Simulation summary

Formula & Space group & Case & Method & Remark & Result & measured \\
\hline
AlAg$_5$ & P4/mmm & neutral Al vacancy defect, 24-atom host supercell & GGA-PBEsol & doubtful & D(E) averaged from about 0.4 eV below to about 0.4 eV above E$_F$ 0.310 states/eV per atom & - \\
ilmenite-type NbLiO$_3$ & R$\bar{3}$ & Co substitutional on Li, with 25% cobalt & v2-sregTM & - & total magnetic moment per cell 2 μ_B; largest on-site spin moment 1.986 μ_B & - \\
AlZr$_6$Mg & P4/mmm & Mn substitutional on Mg, site fraction 1/4 & BLYP & doubtful & total magnetic moment per cell 3.782 μ_B & - \\
NaPoSe$_2$ & I4$_1$/amd & - & r2SCAN meta-GGA & - & calculated bandgap 0.0 eV & - \\
Mn$_2$CdBr$_6$ & - & Se substitutional on Br in a sheet, site fraction 1/24 & GGA-PBEsol & - & total magnetic moment per cell 39 μ_B; largest on-site spin moment 4.474 μ_B & - \\
Ti$_2$Sr$_3$O$_6$(101) & I4/mmm & 3.8 Å thick & HSE06 hybrid DFT & - & D(E) averaged from about 0.2 eV below to about 0.2 eV above E$_F$ 0.744 states/eV per atom & - \\
Al$_6$NiTi(010) & C2/m & 3.9 Å thick & DFT-LDA & doubtful & work function 4.2 eV & - \\
AgPdZr & P4/nmm & Mo substitutional on Zr, site fraction 1/8 & DFT-LDA & doubtful: it includes the strain energy of another functional's geometry & substitution energy E$_{sub}$ 1.1 eV & - \\
NiAs-type AlAs & - & Na substitutional on Al, with 2.78% sodium & PBEsol+D3(BJ) & - & D(E) averaged from about 0.4 eV below to about 0.4 eV above E$_F$ 0.284 states/eV per atom & - \\
SrRuO3 & I4/mcm & Ni substituting for Ru, 1 in 8 & r2SCAN meta-GGA & - & unit-cell parameter a 5.505 angstrom; c-axis lattice parameter 7.984 angstrom; mean distance between the dopant and its 6 nearest neighbours 2.019 angstrom; relative variation of the volume per atom -0.286 % & - \\
sphalerite ZnTe & - & Ca substitutional on Zn, site fraction 1/16 & r2SCAN meta-GGA & - & calculated largest E$_g$ near the Fermi energy 1.761 eV; calculated energy gap between occupied and unoccupied states 1.761 eV & undoped ZnTe (F-43m): band gap = 2.26 eV \\
Ir$_6$TaHf & Fm$\bar{3}$m & - & AM05 & doubtful: it includes the strain energy of another functional's geometry & excess enthalpy over a mechanical mixture of Pm$\bar{3}$m TaIr$_3$ and Pm$\bar{3}$m HfIr$_3$ -10.59 meV/atom & - \\
BiCa(10$\bar{1}$0) & P6$_3$/mmc & 16.8 Å thick & r²SCAN+SOC & doubtful & D(E) averaged from about 0.2 eV below to about 0.2 eV above E$_F$ 0.320 states/eV per atom & - \\
Cu$_4$Au$_2$Pt & I4/mmm & neutral Cu self-interstitial, 28-atom host supercell & r2SCAN meta-GGA & - & maximum change in position of a host atom 0.020 angstrom & - \\
Ni$_2$Mn(001) & I4$_1$/amd & 10.8 Å thick & HSEsol & - & work function 4.5 eV & - \\
Hf6O & R-3 & V substituting for Hf, 1 in 24 & N12 & doubtful: it includes the strain energy of another functional's geometry & substitution energy E$_{sub}$ 1.1 eV & - \\
ZrPtZn2 & F-43m & - & DFT-LDA & doubtful: it includes the strain energy of another functional's geometry & formation energy from the elements -0.6 eV atom⁻¹ & - \\
RbSb$_2$Se$_4$ & P$\bar{1}$ & As substitutional on Se (site 3 of 4), site fraction 1/24 & SevenNet-l3i5+D3(BJ) (machine-learned potential) & doubtful: it relaxed to a cell whose proportions differ from the given one's by over 8% & substitution energy E$_{sub}$ 1.3 eV & - \\
Lu$_2$Ba$_2$O$_5$ & P4/mmm & Zr substitutional on Lu, site fraction 1/8 & r2SCAN meta-GGA & - & total magnetic moment per cell 1 μ_B; largest on-site spin moment 0.056 μ_B & - \\
Bi4SnSiO10 & Cm & - & HSE06 hybrid DFT & - & threshold energy for strong absorption (10 per micrometer) 4.491 eV; reflectance (589 nm) 13.69 %; index of refraction at 589 nm 2.175; extinction coefficient at 589 nm 0.000; index of refraction at 193 nm 2.283; extinction coefficient at 193 nm 1.146 & - \\
zircon-type VHoO$_4$(100) & - & 3.6 Å thick & PBEsol+U+SOC & - & magnetic moment 0.6 Bohr magnetons per atom & - \\
CdBe3Te4 & I-42m & - & PET-MAD-S 1.6 (machine-learned potential) & - & G$_{Hill}$ 29.20 GPa; modulus of elasticity (Hill average) 73.52 GPa; elastic stiffness coefficient c$_{11}$ 78.75 GPa; elastic stiffness coefficient c$_{12}$ 37.69 GPa; elastic stiffness coefficient c$_{13}$ 37.60 GPa; elastic stiffness coefficient c$_{33}$ 74.63 GPa & - \\
PdTi$_2$Hf$_4$Sb & Pm & - & HSE06 hybrid DFT & - & bulk modulus K 126 GPa & - \\
Pt$_2$RhMg$_3$ & P$\bar{3}$m1 & Zn substitutional on Mg (next to 4 Pt and 4 Rh), site fraction 1/24 & r²SCAN+SOC & doubtful: it includes the strain energy of another functional's geometry & substitution energy E$_{sub}$ 0.3 eV & - \\